Calculated properties

Within DFT-HSE06, Zn2SbN3 (zinc antimony nitride) (#36) (keeping the Zn2PN3 lattice) is found to have a calculated minimum direct band gap of 2.233 eV. As measured, Zn2SbN3 (alloy, P63mc) has a band gap of 1.55 eV (film, 4.25 K, near-band-edge photoluminescence).

Within DFT-HSE06, InScMo2O8 (#164) (keeping the InAlMo2O8 lattice) is found to have a calculated minimum direct band gap of 3.312 eV.

PbCd2SSe2 (#156) was studied in sX-LDA, where its calculated minimum direct band gap equals 1.305 eV.

Within optB88-vdW, Cd3PBrI2 (#6) (keeping the Cd3PClI2 lattice) is found to have a calculated minimum direct band gap of 1.132 eV.

Within GW (G₀W₀@PBEsol), rutile tin(IV) oxide (#136) is found to have a calculated minimum direct band gap of 2.733 eV. As measured, SnO2 (P42/mnm) has a band gap of 3.6 eV (bulk).

BaHBrCl (#6) (under 1 GPa pressure) was studied in DFT-HSE06, where its calculated minimum direct band gap equals 6.364 eV.

Within DD-RSH-CAM, CuTlGeS4 (I-4) (on the lattice of CuInGeS4) is found to have a calculated minimum direct band gap of 1.851 eV.

ThNBr (thorium nitride bromide) (#129) was studied in M05, where its calculated minimum direct band gap equals 5.170 eV.

CdHfF6 (#225) was studied in DFT-r2SCAN, where its calculated minimum direct band gap equals 7.022 eV.

Within DFT-HSE06, CsRb2Na3P2 (R-3m) is found to have a calculated minimum direct band gap of 0.892 eV.

Within mBEEF, PtPdSe4 (#14) is found to have a calculated minimum direct band gap of 1.042 eV.

Within DFT-HSE06, Rb2TiCl4Br2 (I4/mmm) is found to have a calculated minimum direct band gap of 3.036 eV.

SrHfO3 (strontium hafnium oxide) (#63) was studied in DFT-HSE06, where its calculated minimum direct band gap equals 4.836 eV. Experimentally, SrHfO3 (Pnma) has a band gap of 6.1 eV (film, spectroscopic ellipsometry).

LiSrP (P-6m2) was studied in DFT-HSE06, where its calculated minimum direct band gap equals 1.794 eV.

In5GaP5As (#156) ((11-20) plane strained biaxially by +2%, remaining dimensions unchanged) was studied in PBEsol0, where its calculated minimum direct band gap equals 1.237 eV.

RbLiZrF6 (P312) (on the lattice of RbLiTiF6) was studied in DFT-PBEsol, where its calculated minimum direct band gap equals 7.290 eV.